| formula | space group | system | expt. | method | remark | result |
|---|---|---|---|---|---|---|
| tetragonal Ru3Si (101) surface | P4/mmm | - | - | DFT-r2SCAN | - | work function φ 4.82 eV |
| tetragonal LiAsTeO6 (100) surface | P42nm | - | - | DFT-r2SCAN | - | surface energy 0.92 J m-2 |
| tetragonal SnGe2O6 | P42/mnm | - | - | DFT-r2SCAN | - | ρ 6.49 g/cc; decomposition energy (negative if stable) 35 meV per atom; cohesive energy 4.88 eV/atom |
| BaB4N5H | P21/c | - | - | DFT-r2SCAN | - | formation enthalpy -1.20 eV/atom |
| MgPdSe2 | P42/mmc | - | - | DFT-r2SCAN | - | cell volume per atom 24.2 Å³ per atom |
| orthorhombic V5B6 (018) surface | Pmma | - | - | DFT-r2SCAN | - | work function φ 4.71 eV |
| monoclinic Ti24ZnCu3Se48I | Pm | - | - | r²SCAN+rVV10 | - | cell volume per atom 24.0 Å³ per atom |
| beta-MgMoO4 | C2/m | - | volume 13.23 Å³/atom (293 K, diffraction) | DFT-HSE06 | - | cell volume per atom 13.4 Å³ per atom |
| rhombohedral GaNi3Mg2 | R-3m | - | - | DFT-r2SCAN | - | net spin moment 0.00 μ_B/atom |
| cubic AlCu (100) surface | P213 | - | - | DFT-r2SCAN | - | work function φ 4.39 eV |
| Sc2BiSb | R-3m | - | - | r²SCAN+rVV10 | - | elastic shear modulus 39 GPa; Young's modulus (Y) 99 GPa |
| Rb3Rh2I9 | R-3c | (01-12) surface | - | band alignment (HSE06, as a correction to r²SCAN+rVV10) | about 0.7 eV less on a face of like energy | lowest energy barrier for charge injection from rutile-phase TiO2 with the HSE06 hybrid functional -2.06 eV; HSE06 valence band offset Ev(rutile TiO2) − Ev(material) -2.06 eV |